Computed values

1. ScAgSSe (Cm), -3% biaxial strain in the (010) plane: GGA-PBEsol cell volume per atom 19.1 Å³/atom
2. VSb2 (I4/mcm), on the lattice of FeSb2: PBEsol+SOC density of electronic states g(E) within roughly 0.2 eV on either side of the Fermi level 0.904 states/eV per atom
3. InFeB2O6 (R-3), uniaxial [11-20] strain of -2%: r²SCAN+rVV10 (remark: not the ground state) total magnetic moment per atom 0.50 μ_B/atom
4. Sr2Cu2Zn (Immm): GGA-PBEsol longitudinal acoustic velocity (polycrystalline average) 3.296 km/s, aggregate shear-wave velocity VS 1.805 km/s, Debye temperature from elastic wave velocities 208.9 K
5. LaLi4Ag2 (I4/mmm): PET-OMAD-S (machine-learned potential) ΔHf -0.01 eV per atom
6. ZrPtSSe3 (P3m1), +2.25% equibiaxial strain in (0001): HSE06+D3(BJ) cell volume per atom 21.9 Å³/atom
7. Hg4SSe2Te (C2/m), at the lattice parameters of Sn4SSe2Te: r²SCAN (remark: without LO-TO splitting) highest phonon wavenumber at q = 0 (without LO–TO splitting) 175 cm⁻¹
8. Cr2P2O7 (C2/m): DFT-LDA (remark: not the ground state; doubtful: it includes the strain energy of another functional's geometry) ΔHf -2.11 eV per atom
9. Ni3PdGa8 (Pm-3m): MS-PBEl ΔHf -0.39 eV per atom
10. YClBr2 (C2/m), +2.25% biaxial strain in the (001) plane: DFT-LDA theoretical direct gap Eg,dir 3.762 eV
11. MoP (P-6m2): WC theoretical bandgap energy 0.00 eV [measured: band gap = 0 eV (a metal, no gap)]
12. TiFeCoGa (F-43m): HSE cell volume per atom 11.9 Å³/atom